{"compound": "CaHfMgN4Zr", "space_group": "P2/m", "method": "PBEsol", "V/N [Å^3/atom]": 12.1}
{"compound": "C2HgO6Sr", "space_group": "R-3", "method": "DD-RSH-CAM", "calculated energy gap [eV]": 5.75}
{"compound": "NbP2Sc", "space_group": "R3m", "method": "optPBE-vdW", "formation enthalpy [eV per atom]": -1.23}
{"compound": "FeNb3Rh2", "space_group": "P4/mmm", "method": "WC", "calculated energy gap [eV]": 0.00}
{"compound": "ordered Hf0.75Ti0.25O2", "space_group": "C2/m", "system": "under biaxial strain of -1.6% in the (001) plane", "method": "vdW-DF", "V/N [Å^3/atom]": 12.3}
{"compound": "BaCuInSn", "space_group": "R3m", "method": "SCAN", "remark": "doubtful: it includes the strain energy of another functional's geometry", "formation enthalpy [eV per atom]": -0.42}
{"compound": "NaLi2F3", "space_group": "Immm", "method": "r2SCAN", "mass density [g/cm^3]": 2.660, "average distance from each atom to its closest neighbor [angstrom]": 1.969, "cell length a [angstrom]": 3.024, "b-axis length [angstrom]": 3.938, "cell parameter along the c axis [angstrom]": 9.841, "⟨d_NN⟩ (Na site, 22-fold coordination) [angstrom]": 2.902}
{"compound": "Cd3Mg3S4Se2", "space_group": "P4mm", "method": "PBEsol", "m_e* [m₀]": 0.27}
{"compound": "AlIn3N3Sb", "space_group": "Pmm2", "method": "LDA", "remark": "without LO-TO splitting", "top zone-centre optical mode [cm^-1]": 573}
{"compound": "AlCuLa", "space_group": "P-62m", "method": "MN12-L", "density of states N(E) averaged over approximately E_F ± 0.2 eV [states/eV per atom]": 0.618}
{"compound": "AgAlAuY", "space_group": "F-43m", "method": "PBEsol", "θ_D from the mean sound velocity [K]": 152.6}
{"compound": "KNa2O4V", "space_group": "I-42m", "method": "LDA+U", "G_VRH [GPa]": 20.40, "Young's modulus E in the Hill approximation [GPa]": 54.23, "elastic modulus C11 [GPa]": 120.4, "elastic modulus C12 [GPa]": 29.52, "elastic modulus C13 [GPa]": 39.03}
{"compound": "ordered SrS0.25Se0.75", "space_group": "P4/mmm", "method": "PBEsol", "harmonic mean of the directional hole effective masses [m₀]": 0.427, "G_VRH [GPa]": 30.41, "Young's modulus E in the Hill approximation [GPa]": 75.07, "elastic modulus C11 [GPa]": 85.28, "elastic modulus C12 [GPa]": 40.22}
{"compound": "In2P5Sc3", "space_group": "C2/m", "method": "r2SCAN+D3(BJ)", "formation enthalpy [eV per atom]": -1.00}
{"compound": "ordered Mg0.25Hg0.75Te", "space_group": "P3m1", "method": "B3PW91", "calculated energy gap [eV]": 0.71}
{"compound": "RbCrF6", "space_group": "R-3", "system": "-2.4% biaxial strain in the (0001) plane", "method": "GW (G₀W₀@r2SCAN)", "calculated energy gap [eV]": 3.15}
{"compound": "ordered SrBr1.5Cl0.5", "space_group": "P-4m2", "method": "LDA", "formation enthalpy [eV per atom]": -2.53}
{"compound": "F2LaLu3N2Se2", "space_group": "Cm", "system": "under biaxial strain of +0.5% in the (010) plane", "method": "r2SCAN", "frequency of the lowest Γ-point optical mode (negative values denote imaginary frequencies) [cm^-1]": 64.84, "mean high-frequency relative permittivity": 5.530, "orientationally averaged refractive index in the long-wavelength limit": 2.352}
{"compound": "LaLuPt2", "space_group": "Amm2", "method": "HSE06", "polycrystalline shear wave velocity [km/s]": 1.583, "θ_D from the mean sound velocity [K]": 186.0}
{"compound": "CsLiCdO2", "space_group": "C2/m", "method": "WC", "m_e* [m₀]": 0.32}
{"compound": "Se3Zr", "space_group": "P21/m", "system": "under biaxial strain of +3% in the (001) plane", "method": "rVV10", "V/N [Å^3/atom]": 25.8, "expt.": "unstrained Se3Zr (P21/m): volume = 23.89 Å³/atom (diffraction)"}
{"compound": "CoGaRuTi", "space_group": "F-43m", "method": "r2SCAN", "remark": "without LO-TO splitting", "top zone-centre optical mode [cm^-1]": 265}
{"compound": "CuPt-ordered Ga0.5Al0.5As", "method": "WC", "V/N [Å^3/atom]": 23.1}
{"compound": "ordered Al0.75Ga0.25O", "space_group": "P1", "system": "-1.2% strain applied along the [001] axis", "method": "r2SCAN", "remark": "without LO-TO splitting", "top zone-centre optical mode [cm^-1]": 763}
{"compound": "Ca2Si", "space_group": "Fm-3m", "system": "+3% strain applied along the [001] axis", "method": "r2SCAN", "energy difference ΔE with respect to the unstrained lattice [meV/atom]": 7.029, "uniaxial stress σ (positive in tension) [GPa]": 2.481}
{"compound": "MgCd2Se3", "space_group": "Cmc21", "system": "+1% biaxial strain in the (001) plane", "method": "PBEsol", "energy difference ΔE with respect to the unstrained lattice [meV/atom]": 1.335, "average in-plane stress (tensile positive) [GPa]": 0.775}
{"compound": "Ge4MoSi4WZr2", "space_group": "C222", "method": "vdW-DF", "remark": "doubtful: it includes the strain energy of another functional's geometry", "formation enthalpy [eV per atom]": -0.06}
{"compound": "NbCu", "space_group": "Cmcm", "method": "HSE06", "remark": "doubtful", "mean Fermi velocity ⟨v_F⟩ [10⁵ m/s]": 4.603}
{"compound": "BaSiSnSrZn2", "space_group": "P3m1", "method": "vdW-DF2", "formation enthalpy [eV per atom]": -0.49}
{"compound": "B2Mn", "space_group": "P63/mmc", "system": "at the lattice parameters of WB2", "method": "PBEsol+DMFT", "largest screened d-shell local moment in the paramagnetic phase [Bohr magnetons]": 1.797, "largest instantaneous d-electron local moment [Bohr magnetons]": 2.610, "effective mass enhancement": 4.103}
{"compound": "BeGa2N4Si", "space_group": "I-42m", "method": "PBEsol", "static k value": 9.7}
{"compound": "KLi2AsS4", "space_group": "I-42m", "method": "optB86b-vdW", "calculated energy gap [eV]": 1.84}